Simulation summary

formula	space group	functional	volume [Å³/atom]	measured
Mo₆S₈Sn	#148	DFT (PBE)	18.9	volume 18.43 Å³/atom (diffraction)